DFT results

Ga3PAsSb in #21 by DFT (r2SCAN) -> electron effective mass m* 0.06 m_e
HfZrSi2As2 in P4mm, on the lattice of HfZrGe2As2 by DFT (r2SCAN) -> electron-phonon resistivity at 300 K 25 μΩ·cm
TiRuWN3 in #174 by MACE-MPA-0 (machine-learned potential) -> ΔHf -0.5 eV atom⁻¹
K3LuTa2O8 in #164, on the lattice of K3LuV2O8 by DFT (PBEsol) -> theoretical minimum direct energy gap 4.413 eV
Cs5HBr2F2 in C2/m by SevenNet-l3i5 (machine-learned potential) -> Debye temperature from elastic constants 130.4 K
MgGeSb2 in I-42d, at 1.5 GPa by DFT (r2SCAN) (remark: without LO-TO splitting) -> top zone-centre optical mode 271 1/cm
SrMg5Sb4 in #164 by DFT (r2SCAN) -> hole effective mass (harmonic mean over directions) 0.241 m_e
TaAs2 in P4/nmm by HISS -> theoretical energy band gap 0.0 eV
27R-silicon carbide, +1.6% biaxial strain in the (0001) plane, other dimensions held by DFT (r2SCAN) -> strain energy per atom 10.08 meV/atom, average in-plane stress (σxx + σyy)/2 (tensile > 0) 9.435 GPa
NbV2 in Fd-3m by DFT (PBEsol) -> near-Fermi-level density of states (DOS, window half-width ≈ 0.2 eV) 1.469 states/eV per atom, Voigt–Reuss–Hill shear modulus 28.55 GPa, polycrystalline Young's modulus (Hill) 81.75 GPa, C11 236.1 GPa, C12 181.4 GPa, C44 29.40 GPa
NiAg7 in #225 by HISS -> cell volume per atom 17 Å³ per atom
gallium(II) sulfide in #166, -1.5% uniaxial strain along [0001], other dimensions held by evGW@r2SCAN -> theoretical minimum direct energy gap 3.180 eV [observed: GaS (3-layer polytype, R-3m): band gap = 2.55 eV (film, room-temperature photoluminescence)]
CaIn2Sb in #12 by DFT (r2SCAN) (remark: doubtful: the k-mesh, or the interpolation on it, may be too coarse) -> maximum zone-centre phonon frequency ω_max of the modelled cell 179.2 1/cm
RbKO in #166 by DFT (PBEsol) -> cell volume per atom 23 Å³ per atom
CrWMo2Pt8 in #139 by PBEsol+SOC -> near-Fermi-level density of states (DOS, window half-width ≈ 0.4 eV) 0.762 states/eV per atom, maximum local spin moment 1.200 Bohr magnetons, magnitude of the largest atomic orbital magnetic moment 0.040 Bohr magnetons
CdSiN2 in I-42d, -1.2% biaxial strain in the (001) plane by DFT-LDA -> strain energy per atom 2.391 meV/atom, average in-plane stress (σxx + σyy)/2 (tensile > 0) -2.855 GPa
TiNbVBi in I4/mmm by DFT (r2SCAN) -> near-Fermi-level density of states (DOS, window half-width ≈ 0.4 eV) 0.757 states/eV per atom, maximum zone-centre phonon frequency ω_max of the modelled cell 254.9 1/cm, ΔE_mix vs. P4/mmm Ti2VBi and P4/mmm Nb2VBi -3.728 meV/atom
Y3Ru2In in #123, -1% biaxial strain in the (110) plane by SevenNet-l3i5 (machine-learned potential) -> lowest optical-branch frequency at the BZ center (negative for an imaginary mode) 45.60 1/cm
wurtzite aluminum nitride in #186, -2.25% biaxial strain in the (11-20) plane, other dimensions held by PBE0 -> theoretical energy band gap 6.7 eV [observed: unstrained AlN (hexagonal, P63mc): band gap = 6.28 eV (0 K)]
Ag3Co in #139 by DFT (PBEsol) (remark: not the ground state) -> cell volume per atom 15 Å³ per atom
Sr2BiCl2 in I4/mmm by DFT (PBEsol) -> ΔHf -1.7 eV atom⁻¹
Pt4Pb in I4/m by HSE12s -> lowest optical-branch frequency at the BZ center (negative for an imaginary mode) 81.69 1/cm
antiperovskite Ca3SnO by DFT (r2SCAN) -> maximum zone-centre phonon frequency ω_max of the modelled cell 352.9 1/cm
AlBN2 in #6, -1% uniaxial strain along [100] by rVV10 -> cell volume per atom 10 Å³ per atom
CoNiF2Br2 in #6 by PBEsol+DMFT -> largest persistent d-electron local moment in the paramagnet 2.913 Bohr magnetons, highest instantaneous on-site magnetic moment of the d electrons 2.929 Bohr magnetons
ordered Mg0.75Zn0.25Se in #65 by DFT (PBEsol) -> electron effective mass m* 0.24 m_e
Hf2Au3Li in #99 by DFT-LDA -> cell volume per atom 17 Å³ per atom
RaTiO3 in #221 by DFT-LDA -> C44 134.0 GPa, Poisson's ratio (Voigt–Reuss–Hill average) 0.240, polycrystalline P-wave velocity 6.458 km s⁻¹, transverse acoustic velocity vT in polycrystalline form 3.778 km s⁻¹, Debye temperature from elastic constants 533.6 K
ScInY2N4 in C2/m by PET-OMat-S (machine-learned potential) -> ΔHf -1.3 eV atom⁻¹
ordered Cd0.75Zn0.25S0.25Te0.75 in #38 by DFT (r2SCAN) -> hole effective mass (harmonic mean over directions) 0.201 m_e
Cu2HgBrCl2I in #1 by DD-RSH-CAM -> theoretical minimum direct energy gap 2.860 eV
AgInSTe in Cc by r2SCAN+rVV10 (remark: doubtful: it includes the strain energy of another functional's geometry) -> ΔHf -0.4 eV atom⁻¹